β-lithium antimonide was studied in SCAN, where its V/N equals 17.5 Å³/atom. In the lab, it shows a volume of 17.64 Å³/atom (diffraction).
Within LDA, Ni₃Sb₂Sn₂ (Cm, no. 8) (+2% (001) biaxial strain) is found to have a distance from Sn to its farthest first-shell neighbor of 2.972 Å and an ε_zz (z normal to the (001) plane) of -1.864 %.
Within PBEsol, MgO₈Sc₄Zn (F4̄3m, no. 216) is found to have an electron effective mass of 0.56 m₀.
Cd₈Ir₃Ni₃ (C2/m, no. 12) was studied in r2SCAN (remark: doubtful: it includes the strain energy of another functional's geometry), where its ΔE_f equals 0.12 eV atom⁻¹.
Ag₂NbO₆V (R3, no. 146) (at the lattice parameters of Ag₂TaNbO₆) was studied in PBE, where its computed direct band gap equals 1.755 eV.
zinc-blende indium(III) antimonide (F4̄3m, no. 216) was studied in PBEsol, where its ΔE_f equals -0.07 eV atom⁻¹. Measurements on it find a formation enthalpy of -30.5 kJ/mol (298.15 K).
Within SCAN, AuIn₂Sb (F4̄3m, no. 216) (at the lattice parameters of Li₂AuSb) is found to have a computed energy band gap of 0.00 eV.
rhombohedral germanium monotelluride (+1.6% (112̄0) biaxial strain) was studied in HSE06@PBE, where its computed energy band gap equals 0.54 eV. In the lab, unstrained GeTe (R3m) shows an optical gap of 0.8 eV (crystalline, approximate absorption edge, probably Burstein-shifted above the true gap).
Within PET-OMat-S (machine-learned potential), an isolated sheet of GeSe₈SiSn₂ (biaxially strained in plane by +2.4%) is found to have a total energy per atom referenced to zero strain of 11.03 meV atom⁻¹ and an avg. in-plane σ_2D (tension > 0) of 1.741 N/m.
Within PET-MAD-S 1.6 (machine-learned potential), GeSi5N8 (Pm) (+1.5% uniaxial strain along [010]) is found to have a V/N of 10.8 Å³/atom.
Within r2SCAN, Al₂BiO₆Sc (I4̄2m, no. 121) is found to have a lowest q = 0 optical phonon frequency ν_opt (minus sign if imaginary) of -225.0 cm-1.
copper (Fm3̄m, no. 225) was studied in PW91, where its density of states N(E) averaged over approximately E_F ± 0.2 eV equals 0.296 states/eV per atom and its mean Fermi speed equals 10.99 10⁵ m/s.
Ga5P2As3 (Imm2) (+2% uniaxial strain along [010], other dimensions held) was studied in HSE06@PBE, where its computed energy band gap equals 1.56 eV. Measurements on unstrained GaAs0.6P0.4 (alloy, F-43m) find a band gap of 1.91 eV (300 K).
Within rev-vdW-DF2, Se₂SnZn (P6̄m2, no. 187) is found to have a cell length a of 4.008 Å, a unit-cell parameter c of 17.89 Å, a ρ_calc of 4.563 g/cm³ and an average nearest-neighbor distance ⟨d_NN⟩ of 2.563 Å.
orthorhombic perovskite cadmium metastannate (+1.5% [010] uniaxial strain) was studied in r2SCAN, where its computed direct band gap equals 1.507 eV. When unstrained CdSnO3 (Pnma) is measured, the optical gap is 3.0 eV (at an unstated temperature).
AlBN₂ (Cm, no. 8) (+4.5% [010] uniaxial strain) was studied in CHGNet 0.3.0 (machine-learned potential), where its total energy per atom referenced to zero strain equals 21.29 meV atom⁻¹ and its stress along the uniaxial loading direction (positive for tension) equals 17.44 GPa.